First-principles data

We ran DFT-r2SCAN on ordered Ga₀.₇₅Al₀.₂₅N in I-42m (uniaxial [001] strain of -4.5%) (remark: without LO-TO splitting) and found that its top optical phonon is 726 cm⁻¹.
When CsBrI₂ in R-3m is calculated with evGW0@r2SCAN, the theoretical band gap is 3.89 eV.
When WTaMoRu in P4mm is calculated with DFT (LDA) (remark: doubtful: it includes the strain energy of another functional's geometry), the energy of formation is -0.09 eV per atom.
We ran DFT-HSE06 on InMgCa in P4/nmm (3 GPa) and found that its lowest optical phonon at the zone centre (negative if imaginary) is 77.44 cm⁻¹.
We ran rev-vdW-DF2 on SiC in Cmmm (at 9 GPa) and found that its volume is 13.4 Å³ per atom. As measured, SiC (R3m) at ambient pressure has a volume of 10.35 Å³/atom (diffraction).
We ran evGW0@r2SCAN on Al₂TeSe₄ in I4/m (uniaxial [110] strain of -3%) and found that its theoretical band gap is 2.69 eV.
We ran HSE06+D3(BJ) on BiSeI in C2/m and found that its volume is 31.0 Å³ per atom. Experiment gives BiSeI (Pnma) a volume of 32.34 Å³/atom (293 K, diffraction).
We ran r2SCAN+SOC on Sc₂Cu₂S₃Te in C2 and found that its energy of formation is -1.28 eV per atom.
We ran DFT-HSE06 on SiO₂ in P6₃22 (uniaxial [0001] strain of +2.4%) (remark: without LO-TO splitting) and found that its top optical phonon is 1214 cm⁻¹. In the lab, unstrained SiO2 (P42/mnm) shows a highest zone-centre phonon of 966.2 cm⁻¹ (Raman).
When Cd₂PbSeTe₂ in Cm (uniaxial [010] strain of -1.5%) is calculated with DFT-r2SCAN, the lowest optical phonon at the zone centre (negative if imaginary) is 21.76 cm⁻¹, the mean electronic relative permittivity is 7.478 and the long-wavelength refractive index (mean over directions) is 2.735.
When PbSnLi₂Br₆ in Pm is calculated with DFT-r2SCAN, the mean distance from Sn to its 6 nearest neighbours is 3.009 Å and the mean distance from Pb to its 6 nearest neighbours is 3.047 Å.
When SrCO₃ in C2/m is calculated with vdW-DF-cx, the theoretical smallest direct gap is 4.475 eV.
We ran HISS+SOC on Nb₂Ta₂GeSi in P4mm (fixed Ta₂Zr₂GeSi cell) and found that its theoretical band gap is 0.00 eV.
When AlGaZnS₂O₂ in C2 (under biaxial strain of -1% in the (001) plane) is calculated with B1WC, the theoretical smallest direct gap is 2.816 eV, the energy relative to the unstrained cell is 2.003 meV/atom and the mean in-plane stress, positive in tension is -1.853 GPa.
When HRhO₂ in Pmn2₁ is calculated with r2SCAN+D3(BJ), the volume is 9.3 Å³ per atom.
When AsOF in P-1 is calculated with HSE06+D3 (remark: without LO-TO splitting), the top optical phonon is 726 cm⁻¹.
When HfRb₂F₄Cl₂ in C2/m is calculated with DFT-PBEsol (remark: without LO-TO splitting), the top optical phonon is 563 cm⁻¹.
When Ba3Lu4O9 in R3 is calculated with DFT-PBEsol, the lowest optical phonon at the zone centre (negative if imaginary) is 32.72 cm⁻¹, the mean electronic relative permittivity is 4.402, the long-wavelength refractive index (mean over directions) is 2.098 and the birefringence (extraordinary less ordinary index) is 0.039.
When IrRu₂Hf₃ in P4/mmm is calculated with DFT (LDA), the density of states within about 0.2 eV of the Fermi level is 0.514 states/eV per atom.
When LaRuNAs in P4/nmm is calculated with DFT-r2SCAN, the density of states within about 0.2 eV of the Fermi level is 0.360 states/eV per atom.
We ran DFT-HSE06 on In₂GeSTe₂ in P3m1 and found that its density of states within about 0.2 eV of the Fermi level is 0.108 states/eV per atom.
We ran SevenNet-l3i5 (machine-learned potential) on HfPd₅ in Cmmm (remark: without LO-TO splitting) and found that its top optical phonon is 190 cm⁻¹.
We ran HSE03 on Sc₄SbTe₄ in C2/m and found that its theoretical band gap is 0.00 eV.
We ran rMS-RPBEl on PtTiZr₂Si₄ in Pm (remark: doubtful: the average over energy may be far from the value at the Fermi level itself, and can even change the other way) and found that its density of states within about 0.2 eV of the Fermi level is 0.395 states/eV per atom.